First-principles data

compound; space group; system; method; remark; result; expt.
Ti2Ir2In; P4/mbm; -; r2SCAN; -; density of states within about 0.4 eV of the Fermi level 0.608 states/eV per atom; -
Mg4Rh3Ni; R-3m; neutral Mg vacancy (V_Mg) (next to 3 Ni and 5 Rh), supercell of 32 atoms; r2SCAN+rVV10; -; density of states within about 0.4 eV of the Fermi level 0.627 states/eV per atom; -
Ti3Mo2Ni; P4/mmm; neutral Ti vacancy (V_Ti) (8-fold site), supercell of 24 atoms; HSE06; -; density of states within about 0.4 eV of the Fermi level 0.808 states/eV per atom; -
TiRu6Si5; C2/m; -; HSEsol; -; density of states within about 0.4 eV of the Fermi level 0.091 states/eV per atom; -
ordered MgGa4.5Al0.5; P4/mmm; Zn incorporated on the Ga sublattice (Zn_Ga) (site 1 of 4), 1 of 18 replaced; r2SCAN; -; density of states within about 0.4 eV of the Fermi level 0.341 states/eV per atom; -
HfNb2C3; P-3m1; Ti substituting for Nb, 1 in 8; r2SCAN+SOC; -; density of states within about 0.4 eV of the Fermi level 0.273 states/eV per atom; -
Ti2CuSn; P4/mmm; -; r2SCAN+SOC; -; density of states within about 0.4 eV of the Fermi level 0.949 states/eV per atom; -
iron monoboride; Cmcm; -; LDA; -; "density of states within about 0.4 eV of the Fermi level 0.857 states/eV per atom; spin polarisation near the Fermi level -51.37 %; largest spin moment on one atom 1.050 μB"; FeB (Pnma): ordered moment = 1.1 μB (for Fe, 4 K, magnetisation)
LaV6Sn6; P6/mmm; Ge substituting for Sn (site 1 of 3), 1 in 18; PBEsol; -; density of states within about 0.4 eV of the Fermi level 0.683 states/eV per atom; -
Ba3Nb4O12; Im-3m; Sr incorporated on the Ba sublattice (Sr_Ba), 1 of 6 replaced; BEEF-vdW; doubtful; density of states within about 0.4 eV of the Fermi level 0.184 states/eV per atom; -
Sc6Te3SeS2; C2/m; Cl incorporated on the S sublattice (Cl_S), 25% Cl substitution; r2SCAN; -; density of states within about 0.4 eV of the Fermi level 0.439 states/eV per atom; -
TiMnAl2; P4/mmm; -; HSE06; -; "density of states within about 0.4 eV of the Fermi level 0.377 states/eV per atom; spin polarisation near the Fermi level -39.02 %; largest spin moment on one atom 3.866 μB"; -